First-principles data

BeHg2ZnTe4 [R3m, no. 160]; DFT (r2SCAN); calculated Eg^dir 0.385 eV
ordered Sr0.5Ca0.5O2 [C2/m, no. 12]; GW (G0W0 from r²SCAN); calculated Eg^dir 5.482 eV
CsNa2SbSe4 [I-42m, no. 121], uniaxial strain ∥ [100]: +1.6%, transverse dimensions constant; DD-r²SCANH; calculated Eg^dir 3.458 eV
CClN [Pmmn, no. 59], pressurized to 1.5 GPa; rVV10; calculated Eg^dir 5.403 eV
Hg3Zn3SSe5 [P3m1, no. 156]; HSE12s; calculated Eg^dir 0.621 eV
MgPb3Sn2Se6 [P3m1, no. 156]; hybrid DFT (HSE06); calculated Eg^dir 0.377 eV
HfPt2S2Se4 [P3m1, no. 156], biaxially strained by -2.4% in the (0001) plane; HSE06+D3; calculated Eg^dir 1.792 eV; energy relative to the unstrained structure 14.63 meV per atom; mean in-plane normal stress in the tension-positive convention -4.442 GPa
delafossite CuInO2, under +1.12% shear between [0001] and [11-20]; B3PW91; calculated Eg^dir 2.906 eV
Rb5AgO2Se [P4/mmm, no. 123], in the Rb5AgO2Te lattice; hybrid DFT (HSE06); calculated Eg^dir 2.374 eV
Zn2Si2PSb2As [C2, no. 5], biaxially strained by +4.5% in the (001) plane; r²SCANh; calculated Eg^dir 0.763 eV
W2CrSe4Te2 [P3m1], +1.5% biaxial strain in the (0001) plane, other dimensions held; GW (G0W0 from PBE); calculated Eg^dir 0.627 eV
PbGe4O9 [C2, no. 5]; evGW0@PBEsol; calculated Eg^dir 5.573 eV
C10H6Te2 [P-1, no. 2], biaxially strained by -3.6% in the (001) plane; rVV10; calculated Eg^dir 1.811 eV
inverse perovskite Ca3SnO, biaxially strained by -1.5% in the (110) plane; hybrid DFT (HSE06); calculated Eg^dir 0.324 eV; energy relative to the unstrained structure 5.172 meV per atom; mean in-plane normal stress in the tension-positive convention -2.345 GPa
YVO4 [I41/amd]; hybrid DFT (HSE06); calculated Eg^dir 4.558 eV; hole effective mass mh* harmonically averaged over directions 4.138 m_e; vs measured: optical gap = 4.0 eV (approximate absorption edge)
Ga4AlInN6 [Cmmm, no. 65], -1.6% strain applied along the [001] axis; DFT (r2SCAN); calculated Eg^dir 1.823 eV
C [C2/m, no. 12], +1% strain applied along the [100] axis; hybrid DFT (HSE06); calculated Eg^dir 6.088 eV; hole effective mass mh* harmonically averaged over directions 0.497 m_e; vs measured: unstrained C (diamond): smallest direct gap = 7.3 eV (E0' transition); unstrained C (diamond, Fd-3m): hole mass = 1.1 m_e (300 K)
PbSnO3 [I4/mcm, no. 140], biaxially strained by -0.75% in the (001) plane; DFT (LDA); calculated Eg^dir 2.166 eV; vs measured: unstrained PbSnO3 (Fd-3m): band gap = 2.8 eV (powder, UV-vis diffuse reflectance)
BaScSiF [P4/nmm, no. 129]; B1WC; calculated Eg^dir 1.591 eV
SnO2 [C2/m, no. 12]; hybrid DFT (HSE06); calculated Eg^dir 3.177 eV; vs measured: SnO2 (P42/mnm): band gap = 3.6 eV (bulk)
Be3Zn3Se4Te2 [P3m1, no. 156]; M06; calculated Eg^dir 2.712 eV
CsKCa2As2 [P4mm]; hybrid DFT (HSE06); calculated Eg^dir 2.177 eV; median energy of optical excitations 4.601 eV
SrZnO2 [R-3m, no. 166], biaxially strained by +1% in the (10-10) plane; hybrid DFT (HSE06); calculated Eg^dir 4.351 eV; hole effective mass mh* harmonically averaged over directions 1.388 m_e; energy relative to the unstrained structure 1.557 meV per atom; mean in-plane normal stress in the tension-positive convention 1.422 GPa; vs measured: SrZnO2 (Pnma): band gap = 3.95 eV (nanostructure, optical absorption edge)
Mg2SiGeO6 [P1, no. 1], +0.75% strain applied along the [001] axis; HSE06@PBE; calculated Eg^dir 2.554 eV
Pb3Hg2Sn3S8 [Cm]; B1WC (remark: doubtful); calculated Eg^dir 0.682 eV
Ag2ZnSiSe2Te2 [C2], +1% uniaxial strain along [100]; MS0; calculated Eg^dir 0.647 eV
HgZn3S2Se2 [R3m, no. 160], biaxially strained by -1% in the (0001) plane; DFT (r2SCAN); calculated Eg^dir 0.537 eV
CuBGe4N4 [P-43m, no. 215]; hybrid DFT (HSE06); calculated Eg^dir 2.072 eV
Rb3SbBr6 [Fm-3m, no. 225], pressurized to 3 GPa; HSE06@PBE; calculated Eg^dir 3.494 eV
ZrTe2O6 [P-3m1, no. 164]; evGW@r²SCAN; calculated Eg^dir 6.093 eV
Hg2GeTe4 [I-42m, no. 121]; GW (G0W0 from r²SCAN); calculated Eg^dir 1.237 eV; median energy of optical excitations 3.799 eV; vs measured: Hg2GeTe4 (I-4): band gap = 0.4 eV (polycrystal, Goldsmid-Sharp estimate from the measured Seebeck maximum)
SnF4 [C2/c, no. 15]; HSE06+D3(BJ); calculated Eg^dir 5.029 eV; hole effective mass mh* harmonically averaged over directions 1.693 m_e